Simulation summary

SnGeSeTe in Pmm2, +1.5% biaxial strain in the (001) plane; LDA; total energy per atom referenced to zero strain: 4.027 meV atom⁻¹; avg. in-plane stress (+ = tension): 1.565 GPa
AlSc6InN8 in C2/m, #12; WC; reciprocal of the direction-averaged inverse hole effective mass: 0.359 m₀
VSnS4 in P-3m1, -1% uniaxial strain along [1-100]; PBE+D3(BJ); largest single-site spin moment (m_max): 1.105 μ_B; total energy per atom referenced to zero strain: 0.743 meV atom⁻¹; stress along the uniaxial loading direction (positive for tension): -1.211 GPa
chalcopyrite LiInSe2 in I-42d; HSE06@PBE; calculated direct gap E_g,dir: 2.334 eV [experimental value: LiInSe2 (orthorhombic, Pna21): band gap = 2.86 eV (direct)]
Sc2GaAlO6 in R3, #146; PBE; electron effective mass: 2.30 m₀
LaLuTa2O8 in C2, #5, -1.2% equibiaxial strain in (100); PBEsol; volume: 12.5 Å3/atom
zinc blende cuprous bromide, sphalerite-type input structure; GFN1-xTB (tight binding); volume: 24.5 Å3/atom [experimental value: volume = 23.09 Å³/atom (diffraction)]
cobalt aluminide (CoAl) in P213, #198, (111) biaxial strain, ε_∥ = +4.5%, ε_⊥ = 0; PBEsol; mean nearest-neighbor separation: 2.425 Å; shortest Al nearest-neighbour distance: 2.393 Å; longest center-to-vertex distance in the Al coordination polyhedron: 2.953 Å
Nb2O5 in Pbam; r²SCAN; calculated energy band gap: 2.90 eV [experimental value: Nb2O5 (amorphous): band gap = 3.4 eV]
Ti4GeSi7 in C2, #5, +3% [001] uniaxial strain; PBEsol; D(E) averaged from about 0.4 eV below to about 0.4 eV above E_F: 0.387 states/eV per atom; total energy per atom referenced to zero strain: 14.32 meV atom⁻¹; stress along the uniaxial loading direction (positive for tension): 10.73 GPa
HfZrSiPd in Pm, #6, lattice parameters set to HfZrSiGe values; r2SCAN+rVV10; D(E) averaged from about 0.2 eV below to about 0.2 eV above E_F: 0.705 states/eV per atom
SbNb2AsO10 in Pm, #6, (001) biaxial strain, ε_∥ = +3.6%, ε_⊥ = 0; r²SCAN; mean nearest-neighbor separation: 1.890 Å; shortest As nearest-neighbour distance: 1.729 Å; longest center-to-vertex distance in the As coordination polyhedron: 2.266 Å